[r²SCAN] intermetallic Zr4PtGa3 [Pmm2, #25]: volume = 19.3 Å³/atom
[r2SCAN+rVV10] potassium yttrium scandium sulfide (K3Y2ScS6) [C2/m, #12]: volume = 24.6 Å³/atom
[r²SCAN] intermetallic MgRhCuGa [Pmmm, #47]: volume = 13.9 Å³/atom
[r²SCAN] intermetallic FeNi5Zn4 [P4/mmm, #123]: volume = 11.6 Å³/atom
[r2SCAN+rVV10] Hg2TcO4 [I-42m]: volume = 16.4 Å³/atom
[r²SCAN] strontium manganese gallium germanide (SrMnGa2Ge) [P4/mmm, #123]: volume = 21.0 Å³/atom
[r²SCAN] La2Y4Sn3O2 [I4/mmm]: volume = 25.8 Å³/atom
[r2SCAN+rVV10] potassium copper indium selenide (K2CuIn3Se6) [C2/c, #15]: volume = 28.8 Å³/atom [measured: volume 28.88 Å³/atom (293 K, diffraction)]
[r2SCAN+rVV10] ordered CsBr0.8Cl0.2 [I4/mmm, #139]: volume = 46.0 Å³/atom
[r2SCAN+rVV10] francium copper uranium selenide (FrCuUSe3) [Cmcm, #63]: volume = 29.7 Å³/atom
[r²SCAN] thallium rhodium fluoride (Tl2RhF8) [C2/m, #12]: volume = 13.8 Å³/atom
[r²SCAN] holmium palladium silicide (HoPd2Si) [Pnma, #62]: volume = 17.3 Å³/atom
[r²SCAN] NiPSe [Pmn21, #31]: volume = 15.8 Å³/atom
[r²SCAN] barium cobalt sulfide (BaCo2S3) [Cmcm, #63]: volume = 22.1 Å³/atom
[r²SCAN] scandium gallium sulfide (ScGaS2) [P63/mmc, #194]: volume = 21.0 Å³/atom
[r2SCAN+rVV10] Ba2AuI [R3m]: volume = 41.0 Å³/atom